Calculated properties

With DFT-r2SCAN, we obtain for rutile-type PdF2 [P42/mnm] (started as Pnnm) a mean atomic volume of 13.5 A^3/atom. Measurements on it find a volume of 13.87 Å³/atom (diffraction).

Calculations on ordered GeSe$_{0.5}$Te$_{0.5}$ [Cm] with DFT (LDA) yield a mean atomic volume of 23.3 A^3/atom.